- CaGaAlSe₂S₂ (P2₁), (010)-plane biaxial strain: +0.8%: DFT (r2SCAN) lattice constant a 7.026 Å, lattice constant b 7.619 Å, lattice constant c 7.032 Å, density 3.431 g/cm³, mean distance to the nearest neighbour 2.384 Å, longest distance from Ga to its first shell of neighbours 2.437 Å
- AlIn₃P₃Sb (Pm), -1.2% uniaxial deformation along [100]: DFT (r2SCAN) lattice constant a 5.874 Å, lattice constant b 4.214 Å, lattice constant c 8.494 Å, density 4.630 g/cm³, mean distance to the nearest neighbour 2.505 Å, shortest distance from In to its first shell of neighbours 2.552 Å
- Lu₂In (P6₃/mmc): DFT (r2SCAN) lattice constant a 5.240 Å, lattice constant c 6.547 Å, density 9.914 g/cm³, mean distance to the nearest neighbour 3.108 Å; vs experimental value: a = 5.239, c = 6.569 Å (powder)
- caesium azide (P4/mmm): hybrid DFT (HSE06) lattice constant a 4.050 Å, lattice constant c 5.712 Å, density 3.101 g/cm³, mean distance to the nearest neighbour 1.712 Å; vs experimental value: CsN3 (I4/mcm): density 3.5 g/cm³ (approximate)
- Ca₃AuIn₂ (P4/mmm): DFT (r2SCAN) lattice constant a 3.751 Å, lattice constant c 11.34 Å, density 5.692 g/cm³, mean distance to the nearest neighbour 3.219 Å, mean distance from Au to its 8 nearest neighbours 3.160 Å
- HfMoS₃Te (P3m1), at 3 GPa: r2SCAN+D3(BJ) lattice constant a 3.322 Å, lattice constant c 12.56 Å, density 6.892 g/cm³, mean distance to the nearest neighbour 2.519 Å, shortest distance from S to its first shell of neighbours 2.434 Å, longest distance from S to its first shell of neighbours 2.455 Å
- LuGaB₂O₆ (R3̄): DFT (r2SCAN) lattice constant a 4.739 Å, lattice constant c 15.29 Å, density 6.069 g/cm³, mean distance to the nearest neighbour 1.527 Å
- Ru₂IrAg (Pmmm): DFT-PBEsol lattice constant a 2.690 Å, lattice constant b 3.851 Å, lattice constant c 5.523 Å, density 14.57 g/cm³, mean distance to the nearest neighbour 2.620 Å
- InGaSSe (Cm), (001)-plane biaxial strain: -0.75%: r2SCAN+D3(BJ) lattice constant a 10.87 Å, lattice constant b 3.783 Å, lattice constant c 4.930 Å, density 5.145 g/cm³, mean distance to the nearest neighbour 2.450 Å, shortest distance from Ga to its first shell of neighbours 2.367 Å
- Ba₂Ca₂Au₄As₃P (Cm), at 1 GPa: DFT (r2SCAN) lattice constant a 18.52 Å, lattice constant b 4.441 Å, lattice constant c 7.697 Å, density 8.066 g/cm³, mean distance to the nearest neighbour 2.783 Å, shortest distance from Ca to its first shell of neighbours 3.079 Å
- BeHg₄Se₅ (I4̄), (001)-plane biaxial strain: -2%: DFT (r2SCAN) lattice constant a 9.207 Å, lattice constant c 6.145 Å, density 7.690 g/cm³, mean distance to the nearest neighbour 2.447 Å, shortest distance from Hg to its first shell of neighbours 2.652 Å, longest distance from Hg to its first shell of neighbours 2.685 Å
- C15b Laves phase MgCu₄Sn: DFT (r2SCAN) lattice constant a 6.989 Å, density 7.727 g/cm³, mean distance to the nearest neighbour 2.607 Å; vs experimental value: a = 7.044 Å (cubic, ordered Cu2Mg (C15) type, X-ray diffraction)